Calculated properties

MoPt3S8 in C2/m | r²SCAN+rVV10 (remark: not the ground state) | volume 19.0 A^3/atom
In$_3$Ga$_4$AlAs$_8$ (indium gallium aluminum arsenide) in Pm, No. 6, -1% biaxial strain in the (010) plane | PBEsol | volume 24.4 A^3/atom
Pb3O4 in P42/mbc, -3.6% uniaxial strain along [110] | PBEsol | volume 18.2 A^3/atom [expt.: unstrained Pb3O4 (P42/mbc): volume 18.20 Å³/atom (293 K, diffraction)]
MgSc$_2$HfN$_4$ (magnesium scandium hafnium nitride) in P2/m, No. 10 | SOGGA | volume 11.0 A^3/atom